Simulation summary

Task: estimate the PBE+D3(BJ) result for InB2As3 (P-6m2) (at 4 GPa).
Answer: volume 17.1 Å³/atom

Task: estimate the PET-MAD-S 1.6 (machine-learned potential) result for W₂Mo (Fmmm) ([010] axis strained uniaxially by +1.5%).
Answer: volume 16.0 Å³/atom

Task: estimate the DFT-r2SCAN result for face-centered cubic Ag.
Answer: density of states within about 0.2 eV of the Fermi level 0.257 states/eV per atom, mean Fermi velocity 14.73 10⁵ m/s, shear modulus (Hill average) 29.54 GPa, Young's modulus (Hill average) 80.91 GPa, elastic constant C11 124.1 GPa and elastic constant C12 92.88 GPa
Experiment gives Ag (Fm-3m) a shear modulus of 29 GPa (polycrystal, cast block, average over directions, torsion), a Young's modulus of 75 GPa (fcc), a C11 of 119 GPa (single crystal) and a C12 of 90 GPa (fcc, single crystal).

Task: estimate the DFT-PBE result for 2H-SiC (P6₃mc) (biaxially strained by +0.75% in the (0001) plane).
Answer: lowest optical phonon at the zone centre (negative if imaginary) 257.3 cm⁻¹

Task: estimate the rev-vdW-DF2 result for rutile (TiO₂) (strained +1.5% in shear between [001] and [100]) (remark: doubtful: the cell may not be fully relaxed).
Answer: calculated band gap 1.79 eV
Experiment gives unstrained TiO2 (rutile, P42/mnm) a band gap of 3.0 eV (direct).

Task: estimate the DFT (LDA) result for beta-SnSe (Cmcm) ([100] axis strained uniaxially by -1%).
Answer: volume 25.4 Å³/atom
Experiment gives unstrained SnSe (Fm-3m) a volume of 27.27 Å³/atom (diffraction).

Task: estimate the PET-OMat-S (machine-learned potential) result for Cd2SSe (P-4m2) (+1% uniaxial strain along [100]) (remark: without LO-TO splitting).
Answer: highest zone-center phonon frequency 233 cm-1

Q: What does GFN1-xTB (tight binding) give for ordered MoS₀.₅Se₁.₅ (P3̄m1) (remark: doubtful: it relaxed to a cell whose proportions differ from the given one's by over 8%)?
A: The hole mass (harmonic mean over directions) is 1.091 m_e.

Q: What does PET-OMat-S (machine-learned potential) give for PdReS₄ (Imma)?
A: The lowest optical phonon at the zone centre (negative if imaginary) is -113.7 cm⁻¹.

Q: What does DFT-PBEsol give for MnFe₂Ni (C2/m) (biaxially strained by -1% in the (001) plane) (remark: doubtful)?
A: The density of states within about 0.2 eV of the Fermi level is 1.540 states/eV per atom, the mean Fermi velocity is 2.344 10⁵ m/s, the spin polarisation near the Fermi level is -10.73 %, the largest spin moment on one atom is 1.365 μB, the energy relative to the unstrained cell is 2.150 meV/atom and the mean in-plane stress, positive in tension is -3.365 GPa.

Task: estimate the DFT-r2SCAN result for CdO (Fm-3m) (+1.6% uniaxial strain along [110]) (remark: without LO-TO splitting).
Answer: highest zone-center phonon frequency 285 cm-1
Measurements on unstrained CdO (rocksalt, Fm-3m) find a highest zone-centre phonon of 262 cm⁻¹ (infrared measurements).

Task: estimate the DFT-r2SCAN result for La₅Sb₃ (P6₃/mcm) (lattice parameters set to La₅Pb₃ values).
Answer: density of states within about 0.4 eV of the Fermi level 0.989 states/eV per atom

Task: estimate the DFT-PBE result for ordered Hf₀.₅Zr₀.₅SiO₄ (I4̄m2) (biaxially strained by +0.8% in the (001) plane) (remark: doubtful).
Answer: mean electron effective mass 2.30 m_e

Task: estimate the Stillinger-Weber (force field) result for HgZnSSe (P3m1) (-0.5% biaxial strain in the (11-20) plane).
Answer: volume 23.6 Å³/atom

Task: estimate the DFT-PBE result for wurtzite ZnS (P63mc) (+2.4% biaxial strain in the (0001) plane).
Answer: volume 20.9 Å³/atom
Experiment gives unstrained ZnS (P63mc) a volume of 19.81 Å³/atom (diffraction).

Q: What does PET-MAD-S 1.6 (machine-learned potential) give for TaSiC₂ (P3m1)?
A: The shear modulus (Hill average) is 115.2 GPa, the Young's modulus (Hill average) is 292.7 GPa, the elastic constant C11 is 382.4 GPa, the elastic constant C12 is 103.7 GPa, the elastic constant C13 is 126.9 GPa and the elastic constant C33 is 442.2 GPa.

Task: estimate the GW (G₀W₀@PBE) result for Ge₂SbScSe₅ (P3m1).
Answer: calculated band gap 0.89 eV

Task: estimate the PET-OMAD-S (machine-learned potential) result for ordered NbAs₀.₅P₀.₅ (Cm) ([100] axis strained uniaxially by -0.8%).
Answer: volume 16.3 Å³/atom

Task: estimate the DFT-PBE result for BaZnSe2 (P3m1) (at 2 GPa).
Answer: change in volume -6.596 %

Task: estimate the DFT (LDA) result for ordered GaSe₀.₅S₀.₅ (P6̄m2).
Answer: hole mass (harmonic mean over directions) 0.247 m_e

Task: estimate the mBJ result for Ga₃AlIn₂N₆ (P31m) ([11̄00] axis strained uniaxially by +3%).
Answer: mean electron effective mass 0.22 m_e

Q: What does PBE+D3(BJ) give for CdCl2-type NiCl₂ (biaxially strained by -3% in the (0001) plane)?
A: The largest spin moment on one atom is 1.431 μB, the energy relative to the unstrained cell is 14.67 meV/atom and the mean in-plane stress, positive in tension is -3.952 GPa.
When unstrained NiCl2 (R-3m) is measured, the ordered moment is 2.11 μB (for Ni).

Q: What does DFT-PBEsol give for a 2D sheet of ordered In₀.₅Ga₀.₅S₀.₅Se₀.₅ (biaxially strained in plane by -1.5%)?
A: The energy relative to the unstrained cell is 4.138 meV/atom and the mean in-plane stress, positive in tension is -1.378 N/m.

Task: estimate the revPBE result for K (Im-3m) (at 4 GPa).
Answer: volume 48.2 Å³/atom
In experiments on K (Im-3m) at ambient pressure, the volume is 71.77 Å³/atom (66 K, diffraction).

Q: What does PBE+U give for Ca₂NiAl₃O₈ (P2₁)?
A: The volume is 13.4 Å³/atom.

Q: What does PET-OMAD-S (machine-learned potential) give for ordered Cd₀.₅Zn₀.₅Te (P3m1)?
A: The volume is 31.1 Å³/atom.

Q: What does rev-vdW-DF2 give for Ge₂Ga₂Te₅ (P3̄m1) (biaxially strained by +0.8% in the (0001) plane)?
A: The lattice constant a is 4.164 Å, the lattice constant c is 16.35 Å, the density is 6.241 g/cm³, the mean distance to the nearest neighbour is 2.852 Å, the shortest distance from Ge to its first shell of neighbours is 2.911 Å and the longest distance from Ge to its first shell of neighbours is 2.981 Å.

Q: What does PBE+D3(BJ) give for Ta₄NiS₈ (P3̄m1)?
A: The calculated band gap is 0.00 eV.

Q: What does DFT-PBE give for Hf₃SnO₈ (Pmm2) ([100] axis strained uniaxially by -1%)?
A: The lattice constant a is 3.536 Å, the lattice constant b is 7.289 Å, the lattice constant c is 5.318 Å, the density is 9.475 g/cm³, the mean distance to the nearest neighbour is 2.044 Å and the shortest distance from Hf to its first shell of neighbours is 2.032 Å.

Task: estimate the RPBE result for ZnPtO₃ (Cmcm) (remark: doubtful).
Answer: hole mass (harmonic mean over directions) 1.827 m_e

Q: What does DFT-PBEsol give for In₃P₂Sb (P3m1)?
A: The formation energy is -0.12 eV/atom.

Q: What does DFT (LDA) give for cubic perovskite BaZrO₃ ([001] axis strained uniaxially by -2.4%)?
A: The calculated smallest direct gap is 3.150 eV.
When unstrained BaZrO3 (cubic perovskite, Pm-3m) is measured, the smallest direct gap is 5.3 eV (Gamma-Gamma).